Computed values

MACE-MPA-0 (machine-learned potential) gives the Si_N defect (next to 1 Mg and 3 Sc) in MgN₈Sc₆Sn in #111 (sublattice concentration 1/16) a substitution energy of 5.09 eV.
SevenNet-l3i5 (machine-learned potential) predicts that the (100) LaNiRhSbSn surface in #129 (8.8 Å slab) has a surface energy of 0.87 J/m2.
DFT-LDA predicts that NbS₇SeW₃ in #156 has a density of states within about 0.4 eV of the Fermi level of 0.206 states/eV per atom.
GGA-PBEsol predicts that a neutral Ge-on-Te antisite (site 1 of 5) in Sn4Ge2STe5 in P3m1 (36-atom cell, from the pure elements) (remark: doubtful: the cells may differ in a second way, such as a distortion that only some of them made, so their differences needn't come from the stated change) has a defect formation energy of 1.09 eV.
GGA-PBEsol gives the (010) Al₂GaSb₃ surface in #9 (13.0 Å slab) an electron affinity of 4.20 eV.
AM05 gives the neutral Na_Cd defect in CdGe₂Na₆ in #12 (supercell of 36 atoms) (remark: doubtful) a density of states within about 0.4 eV of the Fermi level of 0.274 states/eV per atom.
DFT-LDA predicts that KO₄Pt₂Rb in #38 has a computed band gap of 0.00 eV.
GGA-PBEsol gives a neutral vanadium-on-zinc antisite in Pd₉VZn₂ in #123 (supercell of 48 atoms) a density of states within about 0.4 eV of the Fermi level of 0.837 states/eV per atom.
DFT-LDA gives the neutral V_Ca defect (site 1 of 3) in Ca₅CoO₆ in #12 (36-atom host supercell, chemical potentials taken from the elemental phases) (remark: doubtful: it includes the strain energy of another functional's geometry) a defect formation energy of 5.36 eV.
GGA-PBEsol predicts that the Al_V defect in A15 CoV₃ (sublattice concentration 1/24) has a substitution energy of -0.14 eV.
HSE03 gives Al₅As₅In₂P₂ in #8 a computed widest gap near the Fermi level of 1.535 eV and a computed gap between filled and empty levels of 1.535 eV.
r²SCAN gives the Sn_In defect (site 2 of 2) in AlAs₂In₃P₂ in #38 (sublattice concentration 1/12) a lattice constant a of 4.152 Å, a lattice constant b of 8.434 Å, a lattice constant c of 11.79 Å, a mean distance from the doped site to its 4 nearest neighbours of 2.612 Å and a change in volume per atom of 0.711 %.
DFT-LDA gives a (100) film of Sc2Te (about 8 Å thick, with Hf for the outermost Sc) a work function of 3.57 eV.
r²SCAN gives the (100) surface of HfCoSi in P4/nmm (9.2 Å film) a mean distance to the nearest neighbour of 2.398 Å, a distance between the film's outermost nuclei of 7.646 Å and a shortest distance between two atoms of 2.237 Å.
vdW-DF3-opt1 gives a (100) slab of CaCu₄Mg₂ (thickness ≈ 8 Å, indices referred to the ordered cell) a work function of 4.03 eV.
Experiment gives MgO6V2 (C2/m) a volume of 11.28 Å³/atom (diffraction). rSCAN gives MgO₆V₂ in #12 (remark: doubtful: this method may have relaxed the cell to another structure than the given one) a volume of 12.8 Å³/atom.